Computed values

r2SCAN gives Zr2RuZn [P4/mmm] a ρ_ph(300 K) in the ab plane of 27.44 μΩ·cm, a phonon contribution to the c-axis resistivity at 300 K of 26.31 μΩ·cm, an electron-phonon coupling parameter of 0.257 and an electronic mean free path ℓ at 300 K of 9.292 nm.
r2SCAN gives Sr2Y2O5 [C2/m, No. 12] (remark: doubtful: two programs disagree under PBEsol) an electron effective mass m* of 0.74 m0.
rVV10 gives ScSb3SeTe5 [Pm, No. 6] an electron effective mass m* of 0.22 m0.
SCAN gives YCo4Ga [F-43m, No. 216] (under uniaxial strain of -1% in the [001] direction) an average DOS within approximately ±0.2 eV of the Fermi level of 0.967 states/eV per atom, a spin polarization near E_F of -45.59 % and a largest local spin magnetic moment μ_spin of 1.710 Bohr magnetons. Experimentally, unstrained YCo4Ga (alloy, P6/mmm) has an ordered moment of 1.6 μB (for Co, 2 K, powder neutron diffraction).
MACE-MPA-0 (machine-learned potential) predicts that MgSnTe2 [R-3m, No. 166] has a min. optical phonon freq. at Γ (imag. as negative) of 52.63 cm^-1.
r2SCAN gives GeTiO4 [Cc, No. 9] (constrained to the GeSiO4 lattice) a nearest-neighbor distance averaged over all atoms of 1.743 angstrom and a ⟨d⟩ from the Ti site to its 4 NNs of 1.802 angstrom.
r2SCAN predicts that Zn2Hg4Se5Te [P3m1] (+3% biaxial strain in the (10-10) plane) has an energy relative to the unstrained structure of 11.53 meV atom⁻¹ and an average in-plane stress (σ_xx + σ_yy)/2 (tensile > 0) of 2.225 GPa.
r2SCAN predicts that ZnSiPSb [Cc, No. 9] has a cell parameter a of 8.096 angstrom, a lattice constant b of 8.101 angstrom, a c of 6.800 angstrom, a ρ_calc of 4.488 g/cm³, a nearest-neighbor distance averaged over all atoms of 2.373 angstrom and a conventional unit cell angle β of 125.2 deg.
PBEsol predicts that ZrWN [Imma, No. 74] (remark: without LO-TO splitting) has a highest-frequency Γ mode without LO–TO splitting of 590 cm^-1.
MACE-MPA-0 (machine-learned potential) predicts that Ga2PSb [R3m, No. 160] has a cell volume per atom of 25.1 Å3/atom.
HSE06 gives LiNbPtZn [F-43m, No. 216] a calculated electronic band gap of 0.90 eV.
SCAN+rVV10 predicts that K3La2TbS6 [C2/m, No. 12] (remark: doubtful) has an electron effective mass m* of 8.41 m0.
LDA predicts that Fe3MnB2 [Fmm2] has an average DOS within approximately ±0.4 eV of the Fermi level of 1.097 states/eV per atom, a spin polarization near E_F of 8.18 % and a largest local spin magnetic moment μ_spin of 1.760 Bohr magnetons.
PET-MAD-S 1.6+D3(BJ) (machine-learned potential) predicts that CdHg2Zn3Se6 [P3m1, No. 156] has a heat of formation of -0.61 eV/atom.
PBEsol predicts that Pd3AuZn4 [P4/mmm, No. 123] has a cell volume per atom of 14.1 Å3/atom.
rigid-ion Morse (force field) predicts that SrCaSn2O6 [Amm2] has a cell volume per atom of 12.7 Å3/atom.
HISS gives MoIrSi [Imma, No. 74] an average DOS within approximately ±0.2 eV of the Fermi level of 0.395 states/eV per atom.
r2SCAN gives In6GaN2As5 [R3m] a heat of formation of -0.05 eV/atom.
PBEsol gives MnTe5 [P2/m, No. 10] a bulk elastic modulus of 31 GPa.
MACE-MPA-0 (machine-learned potential) gives BeCuAgGeTe4 [I-4] a cell volume per atom of 28.0 Å3/atom.
LDA gives BaCa2Br6 [P-31m] (+2.4% uniaxial strain along [0001]) an energy relative to the unstrained structure of 0.664 meV atom⁻¹ and a stress along the uniaxial loading direction (positive for tension) of 0.298 GPa.
PBEsol gives BaCaZnBi2 [Cmc21, No. 36] a cell volume per atom of 32.0 Å3/atom.
HSE06 gives Cu2CoCrO4 [C2/m, No. 12] (+2.4% equibiaxial strain in (001), other strain components zero) a largest local spin magnetic moment μ_spin of 2.855 Bohr magnetons.
optB88-vdW predicts that MgIn2Se4 [I422, No. 97] has a calculated electronic band gap of 0.00 eV.
LDA predicts that Hf2TiTe3H6 [Cm] (remark: doubtful: it includes the strain energy of another functional's geometry) has a heat of formation of -0.63 eV/atom.
HSE06 gives BaZrO3 [R-3c, No. 167] a calculated electronic band gap of 4.75 eV. Experimentally, BaZrO3 (cubic perovskite, Pm-3m) has a band gap of 5.3 eV.
r2SCAN+rVV10 predicts that Y4LaAl5 [P4/mmm, No. 123] has a heat of formation of -0.45 eV/atom.
PBEsol gives TiMo2 [Fmmm, No. 69] a bulk elastic modulus of 213 GPa.
HSE06 gives LaYO3 [P3m1] a calculated direct band gap of 5.912 eV.
HSE06 predicts that Sc3Pd2Ni [P4/mmm, No. 123] (under uniaxial strain of -3% in the [110] direction) has a calculated electronic band gap of 0.00 eV.
r2SCAN gives InAl3P3As [Pmm2, No. 25] (+1.5% equibiaxial strain in (001), other strain components zero) an energy relative to the unstrained structure of 5.566 meV atom⁻¹ and an average in-plane stress (σ_xx + σ_yy)/2 (tensile > 0) of 2.581 GPa.
HSE06 gives ScAgSe2 [C2/m, No. 12] a heat of formation of -1.29 eV/atom.